compound, space group, system, functional, remark, result, experiment
AlGaN2, R-3m, -, DFT (PBE), doubtful, hole mass (harmonic mean over directions) 0.900 m_e, -
zinc-blende CdSe, F-43m, -, DFT (PBEsol), -, hole mass (harmonic mean over directions) 0.124 m_e; shear modulus (Hill average) 15.36 GPa; Young's modulus (Hill average) 41.99 GPa; elastic constant C11 64.08 GPa; elastic constant C12 46.56 GPa; elastic constant C44 22.37 GPa, "CdSe (F-43m): Young's modulus = 53 GPa (film, on GaSb (211)B substrate, nanoindentation); CdSe (P63mc): hole mass = 0.6 m_e (density-of-states), shear modulus = 15.29 GPa (polycrystal, 295 K, from pulse-echo speeds of sound)"
AlAs3Ga4P2, Cm, -, DFT (PBEsol), -, hole mass (harmonic mean over directions) 0.171 m_e, -
Co2LiNaO4, C2/m, -, DFT (PBEsol), doubtful, hole mass (harmonic mean over directions) 4.427 m_e, -
LuO4Ta, P2/c, -, DFT (PBEsol), doubtful, hole mass (harmonic mean over directions) 2.015 m_e, -
Ba3NbO9SrTa, P3m1, -, DFT (PBEsol), -, hole mass (harmonic mean over directions) 1.661 m_e; energy of mixing from Ba3SrNb2O9 and Ba3SrTa2O9 in the P-3m1 structure -0.189 meV/atom, -
O8SiSnTiZr, P-1, -, optB88-vdW, -, hole mass (harmonic mean over directions) 1.896 m_e, -
Hf2ZrS6, C2/m, "sheet, 2 layers", DFT-LDA, -, hole mass (harmonic mean over directions) 0.234 m_e, -